DFT results

Formula	Space group	System	Theory	Remark	Result	experiment
Pb$_{4}$S$_{2}$SeTe	Pm	(100) plane strained biaxially by +2.25%, remaining dimensions unchanged	rev-vdW-DF2	-	mean distance to the nearest neighbour 2.934 Å; shortest distance from S to its first shell of neighbours 2.835 Å; longest distance from S to its first shell of neighbours 3.346 Å	-
In$_{7}$AlAs$_{8}$	Pmm2	(001)-plane biaxial strain: +3%	DFT (PBEsol)	-	energy relative to the unstrained cell 10.37 meV/atom; mean in-plane stress, positive in tension 2.011 GPa	-
Ge$_{3}$Si	P3m1	uniaxial [1$\bar{1}$00] strain of +2.4%	GFN1-xTB (tight binding)	-	energy relative to the unstrained cell 4.309 meV/atom; uniaxial stress, positive in tension 2.326 GPa	-
Li$_{2}$PbWO$_{6}$	P4/m	in the Li$_{2}$GeWO$_{6}$ lattice	DFT (PBEsol)	-	mean electron mass 0.30 electron masses	-
rock-salt TaC	-	-	DFT (PBE)	-	volume 11 Å³ per atom	volume = 11.04 Å³/atom (diffraction)
CoCuIn$_{3}$	P3m1	-	DFT (PBE)	-	volume 19 Å³ per atom	-
Ba$_{2}$TiNbO$_{6}$	P4/mmm	-	PET-OMat-S (machine-learned potential)	-	lowest optical phonon at the zone centre (negative if imaginary) 80.11 cm⁻¹	-
MgSn$_{5}$O$_{6}$	Cm	pressure: 10 GPa	r2SCAN+D3(BJ)	-	volume 14 Å³ per atom	-
YLuP4C4	P4/m	-	PET-MAD-S 1.6 (machine-learned potential)	-	shear modulus (Hill average) 33.40 GPa; Young's modulus (Hill average) 86.30 GPa; elastic constant C11 102.1 GPa; elastic constant C12 63.79 GPa; elastic constant C13 36.96 GPa; elastic constant C33 142.5 GPa	-
In3GaSe4	P3m1	-	PBE+D3(BJ)	without LO-TO splitting	top optical phonon 258 cm⁻¹	-
TiZr$_{2}$Al	R$\bar{3}$m	uniaxial [11$\bar{2}$0] strain of -0.8%	EAM (force field)	-	energy relative to the unstrained cell 0.183 meV/atom; uniaxial stress, positive in tension -0.336 GPa	-
GeSiC$_{2}$	R3m	in the SnSiC$_{2}$ lattice	PBE+D3(BJ)	-	theoretical band gap 1.5 eV	-
LiMgGa2Ge2	P3m1	+4.5% shear strain between [0001] and [1-100]	DFT (PBEsol)	-	density of states within about 0.2 eV of the Fermi level 0.291 states/eV per atom; energy relative to the unstrained cell 3.091 meV/atom; shear stress 1.226 GPa	-
InGaAlP$_{3}$	P3m1	-	DFT (PBE)	doubtful	static permittivity 13	-
MnFe2	Fmmm	-4.5% biaxial strain in the (001) plane, other dimensions held	DFT (PBE)	-	net moment 1.6 μB per atom	-
Mo$_{2}$Ir	Fm$\bar{3}$m	in the Mo$_{2}$Co lattice	DFT (PBE)	-	density of states within about 0.2 eV of the Fermi level 0.817 states/eV per atom; mean Fermi velocity 4.470 10⁵ m/s	-